## LaSiGeTaO8 [I-4m2], +0.75% biaxial strain in the (100) plane
HSE06@PBE results
calculated Eg^dir: 5.055 eV

## SSeW [Cm], [010] axis strained uniaxially by +3%
PBE+D3(BJ) results
calculated Eg^dir: 1.449 eV
expt.: SSeW (alloy, P63/mmc): optical gap = 1.77 eV (1 layer, micro-photoluminescence peak)

## ordered In0.25Ga0.25Al0.5P [R3m], [0001] axis strained uniaxially by -0.75%
DFT (LDA) results
calculated Eg^dir: 1.156 eV

## Pb6S7Sn [R-3], [11-20] axis strained uniaxially by -1%
DFT-HSE06 results
calculated Eg^dir: 0.533 eV

## As2OSi2 [Cmc21], keeping the Si2P2O lattice
DFT-PBEsol results
calculated Eg^dir: 0.815 eV

## KLaO6Sn2 [P4/mmm]
PBE0 results
calculated Eg^dir: 3.930 eV

## S3Zr [P21/m]
HSE06@PBE results
calculated Eg^dir: 2.197 eV
expt.: smallest direct gap = 2.57 eV (ZrSe3 type, single crystal, E perpendicular to b, optical absorption)

## PbSnS2 [R-3m]
DFT (LDA) results
remark: doubtful: the k-points may have missed a band edge, or a crossing of bands
calculated Eg^dir: 0.487 eV

## Zn2Ga3AlO8 [R-3m]
DFT-PBEsol results
calculated Eg^dir: 2.958 eV

## ordered Sn0.5Ge0.25Si0.25O2 [I-4], (110)-plane biaxial strain: +1.6%, cell clamped out of plane
HSE06@PBE results
calculated Eg^dir: 3.039 eV

## andalusite (Al2O5Si)
HSE06@PBE results
calculated Eg^dir: 6.778 eV
expt.: band gap = 9.2 eV (andalusite, 300 K, normal-incidence specular reflectance)

## Ba3O7Sn2 [I4/mmm]
DFT (LDA) results
calculated Eg^dir: 2.211 eV

## Hf2KLaO6 [Amm2]
HSE06@PBE results
calculated Eg^dir: 5.673 eV

## wurtzite BrLi
PBE+D3 results
calculated Eg^dir: 4.938 eV
expt.: BrLi (NaCl structure, Fm-3m): band gap = 7.95 eV

## ordered Ge0.25Si0.75 [C2/m], [100] axis strained uniaxially by +1.5%
HSE06@PBE results
calculated Eg^dir: 1.378 eV

## AgBiF4 [Cmmm]
HSEsol results
calculated Eg^dir: 3.217 eV